First-principles data

With r2SCAN, we obtain for hexagonal Mn2Co3Si [P63/mmc] a C13 of 85.52 GPa, a C33 of 319.3 GPa, a C44 of 64.62 GPa, a maximum site-projected spin moment of 3.761 μB, a Poisson's ratio (Hill) of 0.283 and a longitudinal sound velocity v_l (polycrystalline) of 6.254 km s⁻¹.
With HSE06, we obtain for cubic CrIr3 [Pm-3m] (shear strain of +1.5% between the [110] and [001] directions) a calculated band gap of 0.0 eV.
With r2SCAN+D3(BJ), we obtain for monoclinic Ga2Se3S2 [Cm] an E_form of -0.5 eV per atom.
With rVV10, we obtain for C9H8BrNO [P-1] (at 6 GPa) a lowest ω_opt(Γ) (< 0 if imaginary) of 76.23 cm^-1.
With PET-OMat-S (machine-learned potential), we obtain for tetragonal IrPd5Si3 [I-4m2] a lowest ω_opt(Γ) (< 0 if imaginary) of 77.34 cm^-1.
With r2SCAN, we obtain for trigonal Hf3Ta2TiN6 [P3m1] a DOS within ~0.4 eV of E_F of 0.256 states/eV per atom.
Calculations on rhombohedral ordered Mg0.5Zn0.5In [R-3m] with PET-MAD-S 1.6 (machine-learned potential) (remark: without LO-TO splitting) yield a highest optical phonon frequency at Γ of 232 cm^-1.
With GW (G0W0 from r2SCAN), we obtain for monoclinic Cu4FeSi2S7 [C2] (remark: not the ground state) a calculated band gap of 1.5 eV.
Calculations on rhombohedral Au3Sn4 [R-3m] with HSE06 yield a DOS within ~0.2 eV of E_F of 0.411 states/eV per atom.
Measurements on NbO2 (I41/a) find a volume of 11.68 Å³/atom (diffraction). Calculations on cubic niobium dioxide [Fm-3m] with MACE-MPA-0 (machine-learned potential) yield an atomic volume of 11 Å³/atom.
With mBEEF, we obtain for monoclinic Al2ZnSnN4 [Pm] (lattice fixed to that of Sc2ZnSnN4) a m_h* (harmonic average over directions) of 0.512 m_e.
With MS-PBEl, we obtain for tetragonal Rb4HfO4 [I-42m] (remark: doubtful: it includes the strain energy of another functional's geometry) an E_form of -1.9 eV per atom.
Calculations on UNiP2 [P4/nmm] with LDA yield a DOS within ~0.2 eV of E_F of 1.370 states/eV per atom, a spin polarisation in the vicinity of the Fermi level of 62.55 % and a maximum site-projected spin moment of 0.941 μB.
With optB88-vdW, we obtain for tetragonal CoPt3Al2 [P4mm] (remark: doubtful) a spin polarisation in the vicinity of the Fermi level of -33.80 % and a maximum site-projected spin moment of 0.593 μB.
Calculations on CuAs2O6 [P-1] with r2SCAN yield a magnetic moment of 0.1 μB per atom.
With PET-OMat-S (machine-learned potential), we obtain for tetragonal NiPtAl2 [P4/mmm] an atomic volume of 14 Å³/atom.
Calculations on tetragonal Sc2Rh4TlAl [P4/mmm] with MACE-MPA-0 (machine-learned potential) yield a G_VRH of 62.01 GPa, an aggregate Young's modulus Y (VRH) of 164.3 GPa, a C11 of 252.2 GPa, a C12 of 90.16 GPa, a C13 of 136.8 GPa and a C33 of 179.1 GPa.
Calculations on orthorhombic ordered Mg0.5Zn0.5Se [Aem2] with r2SCAN yield a m_h* (harmonic average over directions) of 0.418 m_e and a relative energy E_rel (reference: I-42d ordering) of -0.041 meV atom⁻¹.
Calculations on Cu2HfP2 [P-3m1] with TM yield an atomic volume of 15 Å³/atom.
With LDA, we obtain for cubic MnRhCoSi [F-43m] (remark: doubtful: it includes the strain energy of another functional's geometry) an E_form of -0.4 eV per atom.
Calculations on rhombohedral sodium oxide [R-3m] with SevenNet-0 (machine-learned potential) yield a G_VRH of 9.75 GPa, an aggregate Young's modulus Y (VRH) of 24.90 GPa, a C11 of 72.41 GPa, a C12 of 19.53 GPa, a C13 of 9.71 GPa and a C33 of 11.33 GPa.
With PBEsol, we obtain for IrInF6 [R-3m] a C11 of 3.77 GPa, a C12 of 1.43 GPa, a C13 of 4.92 GPa, a C33 of 161.8 GPa and a C44 of 2.22 GPa.
Calculations on rhombohedral SnSc6Te10 [R-3m] (ε_biax = -1.5% in the (0001) plane) with rVV10 yield an E_strain of 3.513 meV atom⁻¹ and a half-trace of the in-plane stress tensor (compression negative) of -1.232 GPa.
Calculations on tetragonal TaPd6Al [P4/mmm] (+2% strain along [001], no Poisson relaxation) with revTPSS yield a DOS within ~0.2 eV of E_F of 0.133 states/eV per atom.
Calculations on monoclinic Rb4RuO4 [C2/m] with r2SCAN yield an E_form of -1.4 eV per atom.
With HSE06, we obtain for trigonal neptunium trihydride [P-3m1] (ε_biax = +1.2% in the (0001) plane) a DOS within ~0.4 eV of E_F of 0.203 states/eV per atom.
Calculations on monoclinic Pr2Ru2Al2C [C2/m] with PBEsol yield a DOS within ~0.2 eV of E_F of 2.204 states/eV per atom, a spin polarisation in the vicinity of the Fermi level of 71.82 % and a maximum site-projected spin moment of 1.941 μB.
Calculations on CoV [Pm-3m] with r2SCAN+SOC yield a maximum site-projected spin moment of 1.515 μB and a largest single-atom μ_orb (magnitude) of 0.041 μB.
With PBE, we obtain for orthorhombic YMnB4 [Pbam] an atomic volume of 10 Å³/atom.
Calculations on monoclinic Ti2NbVO8F2 [Cm] with PBEsol yield an atomic volume of 15 Å³/atom.
With EAM (force field), we obtain for monoclinic Pt10CuNi [P2/m] a lowest ω_opt(Γ) (< 0 if imaginary) of -41.32 cm^-1.
With LDA, we obtain for rhombohedral Ta3Ti3Ir2 [R32] (lattice fixed to that of Zr3Ti3Ir2) a DOS within ~0.2 eV of E_F of 0.885 states/eV per atom.